| Formula | Symmetry | Case | Theory | Remark | Result | observed |
|---|---|---|---|---|---|---|
| SrCa2As2 | No. 164 | - | DFT-PBEsol | - | calculated Eg 1.43 eV | - |
| ordered Ca0.2Sr0.8 | No. 166 | - | PET-OMAD-S (machine-learned potential) | - | Voigt–Reuss–Hill shear modulus 8.74 GPa; E_VRH 21.46 GPa; C11 29.91 GPa; C12 6.59 GPa; C13 2.87 GPa; C33 33.86 GPa | - |
| Lu2ZnTiO6 | No. 148 | - | DFT-r2SCAN | without LO-TO splitting | highest phonon wavenumber at q = 0 (without LO–TO splitting) 717 cm^-1 | - |
| ordered Hf0.5Ti0.5SiO4 | No. 21 | -2.25% uniaxial strain along [010] | r²SCAN+D3(BJ)-ATM | - | E(ε) − E(0) 3.803 meV per atom; uniaxial tensile stress (negative in compression) -5.083 GPa | - |
| P2Te2O7 | No. 12 | - | DFT (LDA) | - | orientationally averaged effective hole mass (harmonic average) 1.624 m_e | - |
| MgSc2SnN4 | No. 121 | - | DFT-PBEsol | - | calculated Eg 2.00 eV | - |
| HgSnSe | No. 67 | - | DFT-r2SCAN | - | mean atomic volume 27.6 Å³ per atom | - |
| YZrBi | No. 129 | - | r²SCAN+rVV10 | doubtful: it includes the strain energy of another functional's geometry | formation energy -0.71 eV per atom | - |
| HfGeO4 | No. 65 | at 5 GPa | HSE06+BSE | - | index of refraction n at a wavelength of 589 nm accounting for electron-hole attraction 2.077 | - |
| Pb2HgSSe2 | No. 44 | - | WC | - | calculated Eg 0.00 eV | - |
| BaAgZn2Ga | No. 44 | - | DFT-HSE06 | - | DOS within ~0.2 eV of EF 0.364 states/eV per atom; Voigt–Reuss–Hill shear modulus 18.51 GPa; E_VRH 48.94 GPa; Poisson's ratio (Voigt–Reuss–Hill average) 0.322; speed of sound (longitudinal, polycrystalline) 3.331 km/s; transverse sound velocity vt of the polycrystalline aggregate 1.708 km/s | - |
| In4NAs3 | Cm | - | DFT-r2SCAN | - | volumetric mass density 5.864 g/cm^3; mean nearest-neighbour (NN) spacing 2.406 Å; lattice parameter a 13.67 Å; lattice parameter b 4.116 Å; length of lattice vector c 7.149 Å; angle between the a and c axes of the conventional cell 100.6 degrees | - |
| GaAl3N3As | No. 156 | - | N12 | - | DOS within ~0.2 eV of EF 0.237 states/eV per atom | - |
| BaMgAsF | P4/nmm | - | DFT-r2SCAN | without LO-TO splitting | highest phonon wavenumber at q = 0 (without LO–TO splitting) 321 cm^-1 | - |
| NbRu7 | Cmm2 | - | DFT-r2SCAN | - | ρ(300 K) 22.1 μΩ-cm | - |
| CuPt-type GaAs0.5Sb0.5 | - | - | DFT-PBEsol | without LO-TO splitting | highest phonon wavenumber at q = 0 (without LO–TO splitting) 249 cm^-1 | - |
| Ag2UO4 | I4/mmm | - | r²SCAN+D3(BJ) | - | electron effective mass 0.49 m_e | - |
| Y2CrN | R-3m | - | DFT-r2SCAN | - | DOS within ~0.2 eV of EF 0.503 states/eV per atom; average electron speed at the Fermi level 3.309 10⁵ m/s; spin polarisation of the electronic states near the Fermi level 13.02 %; highest spin moment of any atom 4.140 μB | - |
| VSnS2Se2 | No. 164 | - | HSE06+D3(BJ) | - | C44 17.00 GPa; highest spin moment of any atom 1.306 μB; Poisson's ratio (Voigt–Reuss–Hill average) 0.314 | - |
| rock-salt HfN | Fm-3m | +1% biaxial strain in the (111) plane | DFT-PBEsol | - | DOS within ~0.2 eV of EF 0.300 states/eV per atom; average electron speed at the Fermi level 10.88 10⁵ m/s; intraband plasma frequency ωp (isotropic average) 9.165 eV; ab-plane unscreened plasma frequency 9.190 eV; ħω_p,c 9.114 eV; direction-averaged resistivity scaling figure of merit (ρ0λ) 6.633 10⁻¹⁶ Ω m² | HfN (Fm-3m): plasma energy = 7.3 eV (film, 295 K, Drude-Lorentz fit to published optical spectra), plasma energy = 8.01 eV (film, 295 K, Drude-Lorentz fit to published optical spectra) |
| Lu2CN2O2 | No. 194 | - | DFT-PBEsol | - | incompressibility 139 GPa | - |
| Li2HfI6 | No. 148 | - | GW (G0W0 from PBEsol) | - | calculated smallest valence-to-conduction band gap at the same k-point 3.713 eV | - |
| CsCu3SSe | No. 156 | - | r²SCAN+SOC | - | mean atomic volume 28.5 Å³ per atom | - |
| Ca2AlTaO6 | No. 225 | - | DFT-r2SCAN | - | electron effective mass 0.79 m_e | - |